[SevenNet-0 (machine-learned potential)] CaCd2ZnO4 (No. 6): cell volume per atom = 16.0 Å^3/atom
[PW91] CoAl2 (Cmmm): D(E) averaged from about 0.2 eV below to about 0.2 eV above EF = 0.422 states/eV per atom
[DFT (PBE)] KLaTi2O6 (Pmm2) (remark: doubtful): harmonic mean of the directional hole effective masses = 1.356 m₀
[DFT (PBEsol)] tetragonal BiOCl (P4/nmm): conduction-band effective mass = 0.35 m₀
[SevenNet-0 (machine-learned potential)] Hf2ZrTiO8 (No. 25): cell volume per atom = 11.1 Å^3/atom
[DFT (PBE)] wurtzite GaN, +2% (0001) biaxial strain: cell volume per atom = 12.1 Å^3/atom [observed: unstrained GaN (P63mc): volume = 11.52 Å³/atom (diffraction)]
[HSE06@PBE] GeSb2Se2Te2, two-dimensional (2D) nanosheet, in-plane strain: +2.4%, biaxial (remark: doubtful): ionization energy = 6.22 eV
[DFT (PBE)] TiSnSe4, two-dimensional (2D) nanosheet, in-plane strain: +0.75%, biaxial: nearest-neighbor distance averaged over all atoms = 2.620 Å, distance between the outermost atomic planes = 3.139 Å, minimum first-shell distance around Sn = 2.730 Å, d_max from Sn to its first coordination shell = 2.785 Å
[DFT (PBE)] BaSrGa8 (C2/m), +1% uniaxial strain along [100]: cell volume per atom = 22.8 Å^3/atom
[DFT (PBE)] pyrite-type PdS2 (Pa-3): D(E) averaged from about 0.4 eV below to about 0.4 eV above EF = 0.572 states/eV per atom
[RPBE] CsCl-type GaNi: D(E) averaged from about 0.2 eV below to about 0.2 eV above EF = 0.462 states/eV per atom, average Fermi velocity = 6.959 10⁵ m/s
[r2SCAN meta-GGA] Cu8SbAs3 (No. 38), +1% (010) biaxial strain: calculated electronic band gap = 0.00 eV
[rVV10] litharge-type SnO, +1% (001) biaxial strain: calculated Eg^dir = 1.999 eV [observed: unstrained SnO (P4/nmm): smallest direct gap = 2.5 eV]
[PBE+U] Rb3FeAs2O8 (No. 12): cell volume per atom = 16.4 Å^3/atom
[DFT (PBEsol)] Pb3V2O7 (No. 139): min. optical phonon freq. at Γ (imag. as negative) = -26.46 1/cm
[rev-vdW-DF2] Al2B2N3P (Pmm2): formation energy = -0.54 eV atom⁻¹
[r2SCAN+D4] Sb2S3, two-dimensional (2D) nanosheet, in-plane strain: -1%, biaxial: calculated Eg^dir = 1.646 eV
[MACE-MPA-0 (machine-learned potential)] Hf2ZrNbO8 (No. 115): min. optical phonon freq. at Γ (imag. as negative) = -36.24 1/cm
[SevenNet-0 (machine-learned potential)] Pb2HfNbO6 (No. 123): formation energy = -2.26 eV atom⁻¹
[PET-OMat-S (machine-learned potential)] MnCoAgGe (No. 216): cell volume per atom = 14.2 Å^3/atom
[GFN1-xTB (tight binding)] GaP (Pa-3): B0 = 64 GPa [observed: GaP (zincblende, F-43m): bulk modulus = 88.7 GPa]
[LAK] SnGe (No. 119): D(E) averaged from about 0.2 eV below to about 0.2 eV above EF = 0.422 states/eV per atom, average Fermi velocity = 12.47 10⁵ m/s
[r2SCAN meta-GGA] RbMn3NbO9 (No. 31): highest spin moment of any atom = 3.020 Bohr magnetons
[PET-OMat-S (machine-learned potential)] Ga2AlSb3 (No. 44), -1% uniaxial deformation along [100]: energy relative to the unstrained structure = 0.768 meV per atom, uniaxial stress σ (positive in tension) = -0.807 GPa
[r2SCAN meta-GGA] SnBiBr (No. 156) (remark: doubtful: it includes the strain energy of another functional's geometry): formation energy = -0.15 eV atom⁻¹
[r2SCAN+D3(BJ)] In3Ga3S2Se4 (Cm), -3% uniaxial strain along [100]: cell volume per atom = 25.6 Å^3/atom
[r2SCAN meta-GGA] half-Heusler DyPtBi, +1% (001) biaxial strain (remark: doubtful: the cells may be in different spin or electronic states, so their differences needn't come from the stated change): D(E) averaged from about 0.2 eV below to about 0.2 eV above EF = 1.762 states/eV per atom, average Fermi velocity = 0.903 10⁵ m/s, degree of spin polarisation around EF = -87.91 %, highest spin moment of any atom = 4.763 Bohr magnetons
[DFT (PBEsol)] ZrTi5 (P-6m2), at 20 GPa: cell length a = 2.803 Å, c-axis length = 13.54 Å, ρ_calc = 5.957 g/cm³, nearest-neighbor distance averaged over all atoms = 2.718 Å, minimum first-shell distance around Zr = 2.803 Å, d_max from Zr to its first coordination shell = 2.919 Å
[r2SCANh] ScInSiGeO7 (No. 1), +2.4% (001) biaxial strain, out-of-plane dimension fixed: calculated Eg^dir = 4.566 eV
[DFT (PBEsol)] Rb2GeS3 (No. 12), +4.5% (001) biaxial strain: energy relative to the unstrained structure = 9.060 meV per atom, avg. in-plane stress (+ = tension) = 1.145 GPa
[PET-OMat-S (machine-learned potential)] HfTi2VO8 (No. 65), +1.6% (010) biaxial strain: cell volume per atom = 11.4 Å^3/atom
[vdW-DF2] Sc3YAl2N6 (No. 25): harmonic mean of the directional hole effective masses = 0.404 m₀